DFT results

Sr2ZrRuO6 (space group I4/m), +1.5% biaxial strain in the (001) plane by GGA-PBEsol => volume 13.1 Å³ per atom
Sc2InN3 (space group I4/mmm) by GGA-PBE => volume 12.1 Å³ per atom
wurtzite InSb by PET-OMAD-S (machine-learned potential) => single-crystal elastic constant C44 17.17 GPa, νH 0.314, Vickers hardness (empirical model) 2.899 GPa, longitudinal acoustic velocity (polycrystalline average) 3.533 km s⁻¹, S-wave velocity of the polycrystalline material 1.839 km s⁻¹, Debye temperature (elastic) 188.0 K [measured: InSb (F-43m): Poisson's ratio 0.298 (isotropic average of measured elastic constants), longitudinal speed of sound 3.7 km/s, transverse speed of sound 1.91 km/s (293 K); InSb (sphalerite, F-43m): Vickers hardness 2.2 GPa (50 g load); InSb (zincblende, F-43m): Debye temperature 200 K (0 K)]
rhombohedral lithium tantalum niobium oxide Li2TaNbO6 (space group R3, #146), at p = 1.5 GPa by GGA-PBEsol => calculated minimum vertical band gap 3.558 eV
rhombohedral Cs2IrCl3I3 (space group R3m, #160) by GGA-PBE => magnetization M 0.11 Bohr magnetons per atom
cubic antiperovskite Sr3NBi by GGA-PBEsol (remark: doubtful: the gap is so narrow that the bands may be inverted) => electron band mass 0.15 mₑ
rhombohedral sodium lithium tantalum oxide NaLiTa2O6 (space group R3, #146) by GGA-PBEsol => hole effective mass (harmonic mean over directions) 2.323 mₑ, arithmetic mean of the Voigt and Reuss shear moduli 81.83 GPa, Hill-averaged Young's modulus 200.4 GPa, single-crystal elastic constant C11 228.5 GPa, single-crystal elastic constant C12 45.75 GPa
tetragonal ordered W0.5Mo0.5O3 (space group P4/mmm, #123), at p = 2.5 GPa by vdW-DF2 => mean density of states in a window of roughly ±0.2 eV centred on EF 0.122 states/eV per atom
double perovskite Ba2CoWO6 by GGA-PBEsol => volume 12.9 Å³ per atom [measured: volume 13.33 Å³/atom (diffraction)]
B1 TiC by PET-MAD-S 1.6 (machine-learned potential) (remark: without LO-TO splitting) => highest-frequency Γ mode without LO–TO splitting 468 cm-1
ZnSnN2 (space group Ima2) by revPBE+D3(BJ) (remark: doubtful) => mean density of states in a window of roughly ±0.2 eV centred on EF 0.031 states/eV per atom
InGaO2, sheet by GGA-PBEsol => calculated minimum vertical band gap 1.538 eV
tetragonal ordered SnS0.5Te0.5 (space group P4/mmm, #123) by LAK (remark: doubtful: it includes the strain energy of another functional's geometry) => ΔEf -0.12 eV per atom
monoclinic scandium aluminum nitride Sc5AlN6 (space group C2/m, #12) by GGA-PBEsol => arithmetic mean of the Voigt and Reuss shear moduli 160.5 GPa, Hill-averaged Young's modulus 386.4 GPa, νH 0.203, longitudinal acoustic velocity (polycrystalline average) 9.966 km s⁻¹, S-wave velocity of the polycrystalline material 6.082 km s⁻¹, Debye temperature (elastic) 907.3 K
trigonal titanium tin sulfide TiSn2S6 (space group P-3m1, #164) by PET-MAD-S 1.6 (machine-learned potential) (remark: doubtful: it includes the strain energy of another functional's geometry) => ΔEf -0.82 eV per atom
tetragonal tin bromide SnBr2 (space group P42/mnm, #136) by PET-OMAD-S (machine-learned potential) (remark: without LO-TO splitting) => highest-frequency Γ mode without LO–TO splitting 141 cm-1
monoclinic In3AlP2As2 (space group Cm, #8) by GGA-PBEsol => volume 25.4 Å³ per atom
trigonal manganese nickel selenide MnNiSe2 (space group P-3m1, #164) by MACE-MPA-0 (machine-learned potential) => volume 17.4 Å³ per atom
orthorhombic SrZnOTe (space group Cmcm, #63) by GGA-PBEsol => calculated bandgap 0.58 eV
orthorhombic Cu3VSe2S2 (space group Cmm2, #35), +2.4% (010) biaxial strain, out-of-plane dimension fixed by r²SCAN => average nearest-neighbor distance 2.277 Å, shortest Se nearest-neighbour distance 2.341 Å, maximum distance from Se to its first-shell neighbors 2.436 Å
orthorhombic ordered MnSe0.25Te0.75 (space group Pmm2, #25) by rev-vdW-DF2 => volume 24.9 Å³ per atom
CrTi6C4Al (space group P-6m2), +0.5% biaxial strain in the (0001) plane by GGA-PBEsol => magnetization M 0.18 Bohr magnetons per atom
monoclinic intermetallic Ti5MoIr6 (space group Pm, #6), +1.5% isotropic strain within the (010) plane by r²SCAN+D3(BJ)-ATM => mean density of states in a window of roughly ±0.4 eV centred on EF 0.641 states/eV per atom
tetragonal CsBrF (space group I4/mmm, #139) by B3LYP => calculated minimum vertical band gap 4.327 eV